At the PBEsol level, a neutral missing indium atom (V_In) in Sc2InAl2N5 [R3m] (40 atoms/cell) shows a calculated widest gap near the Fermi level of 0.881 eV and a calculated gap between filled and empty levels of 0.000 eV.
At the rev-vdW-DF2 level, a neutral magnesium antisite on the tin site (Mg_Sn) (site 2 of 2) in MgSn3O4 [Pmm2] (32 atoms/cell) shows a calculated widest gap near the Fermi level of 0.984 eV and a calculated gap between filled and empty levels of 0.984 eV.
According to RPBE, GaAl3B2As6 [Cm] has a calculated widest gap near the Fermi level of 0.645 eV and a calculated gap between filled and empty levels of 0.645 eV.
According to PBE+D3, In8TeSSe6 [Cm] has a calculated widest gap near the Fermi level of 0.290 eV and a calculated gap between filled and empty levels of 0.290 eV.
According to HSE06@PBE, a neutral Ge-on-Si antisite (site 6 of 6) in SiGe [P1] (48-atom cell) has a calculated widest gap near the Fermi level of 1.184 eV and a calculated gap between filled and empty levels of 1.184 eV. Measurements on Si0.5Ge0.5 (alloy, amorphous) find an optical gap of 1.45 eV (film, hydrogenated a-Si,Ge:H, about 50 at.% Ge, glow discharge, Tauc plot).
According to PBEsol, a neutral missing germanium atom (V_Ge) (site 1 of 2) in Ge2SiN4 [Cc] (28 atoms/cell) has a calculated widest gap near the Fermi level of 1.634 eV and a calculated gap between filled and empty levels of 0.000 eV.
At the PBE+rVV10L level, bismuth incorporated on the manganese sublattice (Bi_Mn) in MgMnTe2 [P-4m2] (1 of 8 replaced) shows a calculated widest gap near the Fermi level of 0.498 eV and a calculated gap between filled and empty levels of 0.000 eV.
According to LDA, a neutral missing nitrogen atom (V_N) (site 2 of 8) in Ge3Si3N8 [Cc] (28 atoms/cell) has a calculated widest gap near the Fermi level of 1.240 eV and a calculated gap between filled and empty levels of 0.132 eV.
At the HSE06 level, a neutral missing nickel atom (V_Ni) (site 2 of 2) in KNiPS4 [P42/mnm] (28 atoms/cell) (remark: doubtful) shows a calculated widest gap near the Fermi level of 0.502 eV.
At the HSE06+D3(BJ) level, Cd3HgZnSe5 [P1] shows a calculated widest gap near the Fermi level of 1.226 eV and a calculated gap between filled and empty levels of 1.226 eV.
At the LDA level, GeSi7 [C2/m] shows a calculated widest gap near the Fermi level of 0.483 eV and a calculated gap between filled and empty levels of 0.483 eV.
According to HSE06, neutral hydrogen at an interstitial site (H_i) in InAl2As2Sb [Imm2] (30 atoms/cell) has a calculated widest gap near the Fermi level of 0.990 eV and a largest spin moment on one atom of 0.040 μB.
At the PBE level, Se substituting for Br in a sheet of LiO4Br (1 in 4) shows a calculated widest gap near the Fermi level of 3.316 eV and a calculated gap between filled and empty levels of 0.197 eV.
According to PBE+D3(BJ), As substituting for Te in Mo2S3Te [P3m1] (1 in 4) has a calculated widest gap near the Fermi level of 0.233 eV and a calculated gap between filled and empty levels of 0.000 eV.
According to PBE, a neutral germanium antisite on the zirconium site (Ge_Zr) (site 2 of 2) in Zr2GeSiO8 [I-4] (24 atoms/cell) has a calculated widest gap near the Fermi level of 1.784 eV and a calculated gap between filled and empty levels of 1.784 eV.
At the PBE level, a neutral O vacancy (next to 1 Zr) in Pb2ZrTiO6 [I4mm] (30-atom cell) shows a calculated widest gap near the Fermi level of 1.142 eV and a calculated gap between filled and empty levels of 0.000 eV.
At the HSE06@PBE level, cadmium incorporated on the magnesium sublattice (Cd_Mg) (site 1 of 2) in MgZnO2 [P3m1] (1 of 8 replaced) shows a calculated widest gap near the Fermi level of 3.113 eV and a calculated gap between filled and empty levels of 3.113 eV. In experiments on Mg0.5Zn0.5O (alloy), the band gap is 4.5 eV (film, metastable solid solution).
According to PBE, Cl substituting for S (site 5 of 5) in Mg2Zn4S5Se [P3m1] (1 in 15) has a calculated widest gap near the Fermi level of 1.820 eV and a calculated gap between filled and empty levels of 0.000 eV.
At the r²SCAN level, a neutral missing zirconium atom (V_Zr) in Ba2ZrTiO6 [Fm-3m] (40 atoms/cell) (remark: doubtful: the moment doesn't fit the electron count, so bands are partly filled on this k-mesh) shows a calculated widest gap near the Fermi level of 2.371 eV and a calculated gap between filled and empty levels of 0.000 eV. Measurements on undoped Ba2ZrTiO6 (alloy, Pm-3m) find a band gap of 3.3 eV (diffuse reflectance).
According to HSE06@PBE, Li5SbO5 [C2/m] has a calculated widest gap near the Fermi level of 4.580 eV and a calculated gap between filled and empty levels of 4.580 eV.
According to HSE06@PBE, a neutral missing oxygen atom (V_O) (next to 2 Ge) in GeSiN2O [Cm] (30 atoms/cell) has a calculated widest gap near the Fermi level of 4.706 eV and a calculated gap between filled and empty levels of 4.706 eV.
According to PBE0, B1 SrSe has a calculated widest gap near the Fermi level of 3.769 eV and a calculated gap between filled and empty levels of 3.769 eV. In experiments on it, the band gap is 3.81 eV (single crystal, optical spectra).
At the r2SCANh level, ScInAl2N4 [I-4] shows a calculated widest gap near the Fermi level of 3.743 eV and a calculated gap between filled and empty levels of 3.743 eV.
According to r²SCAN, a neutral missing silicon atom (V_Si) (site 2 of 2) in GeSi5N8 [I-4] (28 atoms/cell) has a calculated widest gap near the Fermi level of 2.227 eV and a calculated gap between filled and empty levels of 0.471 eV.